First-principles data

HSEsol run on CoNi3Mn2 (P3m1, no. 156) (remark: doubtful: the cell isn't fully relaxed) finished: computed band gap = 0.00 eV
GGA-PBEsol run on RbNaMg2Sb2 (P4mm, no. 99) finished: volume = 31.1 Å³ per atom
r2SCAN meta-GGA run on Zr3NbGa2N2 (P3m1), on the lattice of Ti3NbGa2N2 finished: lowest optical phonon at the zone centre (negative if imaginary) = 94.84 cm⁻¹
PET-MAD-S 1.6 (machine-learned potential) run on W2VSi2C5 (P3m1, no. 156) finished: formation energy = 0.17 eV per atom
HSE06 hybrid DFT run on MoPt (Pmma, no. 51), [010]–[001] shear strain: +2.4% (remark: without LO-TO splitting) finished: highest zone-center phonon frequency = 231 cm⁻¹
SevenNet-l3i5+D3(BJ) (machine-learned potential) run on γ-H4NBr (P4/nmm, no. 129) finished: volume = 11.0 Å³ per atom [measured: volume 11.70 Å³/atom (diffraction)]
r2SCAN meta-GGA run on K2MgSnS4 (I-42m, no. 121) finished: density = 2.888 g/cm³, mean distance to the nearest neighbour = 2.645 Å, lattice constant a = 7.810 Å, lattice constant c = 6.589 Å, mean distance from the Sn site to its 4 nearest neighbours = 2.414 Å
SevenNet-0 (machine-learned potential) run on Zr2ZnC (P6_3/mmc, no. 194) finished: formation energy = -0.60 eV per atom
r2SCAN+D4 run on AgIO3 (R3m, no. 160) finished: computed band gap = 2.00 eV [measured: AgIO3 (Pca21): band gap 3.4 eV (approximate value)]
HSE06+BSE run on GaAl2BN4 (I-42m), -2% biaxial strain in the (001) plane finished: refractive index at 589 nm with excitons = 2.280
HISS run on alpha-rhombohedral B, -1.2% (0001) biaxial strain finished: computed band gap = 2.02 eV [measured: unstrained B (phase not stated): band gap 1.55 eV (298 K)]
r2SCAN meta-GGA run on ZrHfGa6 (P4/mmm, no. 123) (remark: doubtful) finished: density of states within about 0.2 eV of the Fermi level = 0.453 states/eV per atom
WC run on GaBP2 (P3m1, no. 156) finished: computed band gap = 0.35 eV
GGA-PBEsol run on Ba3Ca2SnS6 (C2) finished: lowest optical phonon at the zone centre (negative if imaginary) = 63.51 cm⁻¹, mean electronic relative permittivity = 6.013, long-wavelength refractive index (mean over directions) = 2.452
PET-OMat-S (machine-learned potential) run on MgScCu4 (F-43m, no. 216) finished: volume = 14.6 Å³ per atom
GGA-PBEsol run on InGa2BSb4 (Pm, no. 6), +1% (001) biaxial strain finished: energy relative to the unstrained cell = 1.833 meV/atom, mean in-plane stress, positive in tension = 1.073 GPa
r2SCAN+rVV10 run on ScSb3Se3Te3 (Pm, no. 6) finished: mean electron effective mass = 0.30 electron masses
r2SCAN meta-GGA run on Rb3TeF (Pm-3m, no. 221), +1% (001) biaxial strain finished: computed band gap = 2.70 eV
GGA-PBEsol run on LaCu2Au (P4/mmm) finished: elastic constant C13 = 66.61 GPa, elastic constant C33 = 81.44 GPa, elastic constant C44 = 3.86 GPa, Poisson's ratio (Hill average) = 0.456, longitudinal speed of sound in a polycrystal = 2.985 km/s, transverse speed of sound in a polycrystal = 0.847 km/s
GGA-PBEsol run on YAlWS6 (P312, no. 149) finished: shear modulus (Hill average) = 21.15 GPa, Young's modulus (Hill average) = 57.85 GPa, elastic constant C11 = 133.2 GPa, elastic constant C12 = 75.24 GPa, elastic constant C13 = 55.24 GPa, elastic constant C33 = 71.04 GPa
DFT-LDA run on KPdO6Br (P312) finished: formation energy = -0.63 eV per atom
r2SCAN meta-GGA run on In2PN (P-4m2, no. 115) (remark: metallic, and in good metals electrons carry most of the heat; the lattice part leaves out scattering by electrons, so may be too high) finished: mean lattice thermal conductivity at 300 K = 31.90 W/(m K), lattice thermal conductivity across the c axis at 300 K = 33.44 W/(m K), mean lattice thermal conductivity at 300 K with a single isotope of each element = 32.00 W/(m K)
DFT-LDA run on SnGe5S2Te4 (Cm, no. 8), +2% [100] uniaxial strain finished: computed smallest direct gap = 0.381 eV
SevenNet-0 (machine-learned potential) run on BiAsOS2 (Ima2, no. 46) finished: formation energy = -0.39 eV per atom
TASK run on CSi3 (P3m1, no. 156) finished: density of states within about 0.4 eV of the Fermi level = 0.126 states/eV per atom
GGA-PBEsol run on PdAlTe4 (C2/m, no. 12), (001) plane strained biaxially by -2.4%, remaining dimensions unchanged finished: lowest optical phonon at the zone centre (negative if imaginary) = 61.46 cm⁻¹
GGA-PBEsol run on Sn2SeTe (R-3m, no. 166) finished: formation energy = -0.36 eV per atom
r2SCAN meta-GGA run on In2Ga3P4Sb (R3m, no. 160) finished: volume = 24.1 Å³ per atom
SCAN+rVV10 run on In2AlGaS2Se2 (Pm, no. 6) finished: volume = 25.5 Å³ per atom
r2SCAN meta-GGA run on AlB3P4 (Cm, no. 8), -0.8% (010) biaxial strain finished: energy relative to the unstrained cell = 2.085 meV/atom, mean in-plane stress, positive in tension = -2.940 GPa
mTASK run on Cs2Li2SSe (P4mm) finished: hole mass (harmonic mean over directions) = 1.371 m_e
r2SCAN meta-GGA run on AgF (P6_3/mmc, no. 194), +1.2% (0001) biaxial strain finished: energy relative to the unstrained cell = 0.528 meV/atom, mean in-plane stress, positive in tension = 0.482 GPa